Simulation summary

tetragonal Au₂CoMg₃ in P4/mmm
functional: r2SCAN
ρ_calc: 9.086 g/cm3
mean distance to the closest neighbouring atom: 2.719 Å
unit-cell parameter a: 3.133 Å
length of lattice vector c: 9.790 Å
average of the 8 shortest interatomic distances from the Co site: 2.630 Å

monoclinic Bi₂RuO₆ in C2/m, biaxial ε_∥ = +1.6%, (100) plane
functional: WC
theoretical band gap: 0.0 eV

cubic AlAu in P2₁3
functional: WC
theoretical band gap: 0.0 eV
experiment: AlAu (phase not stated): band gap 0 eV (metallic, no gap)

orthorhombic W₄MgCaO₁₀ in Amm2
functional: r2SCAN+rVV10
remark: doubtful: it includes the strain energy of another functional's geometry
E_f: -2.1 eV/atom

hexagonal ZrPo in P6₃/mmc, +1% [1-100] uniaxial strain
functional: LDA
V/N: 25 Å³ per atom
experiment: unstrained ZrPo (P63/mmc): volume 24.30 Å³/atom (diffraction)

orthorhombic Bi₅InSr₂ in Cmmm, shear strain of +6.75% between the [100] and [010] directions
functional: PET-OMat-S (machine-learned potential)
E_strain: 7.198 meV/atom
shear stress τ: 1.080 GPa

Cs6TaNbSe8 in P-43m
functional: HSE06
absorption edge at α = 10 μm⁻¹: 3.229 eV
R(589 nm): 13.81 %
n(589 nm): 2.183
imaginary refractive index (589 nm): 0.000
n(193 nm): 1.519
imaginary refractive index (193 nm): 0.965

monoclinic C₁₀H₆Tl₂F₄N₄ in C2/m
functional: DD-r2SCANH
theoretical minimum direct band gap: 4.124 eV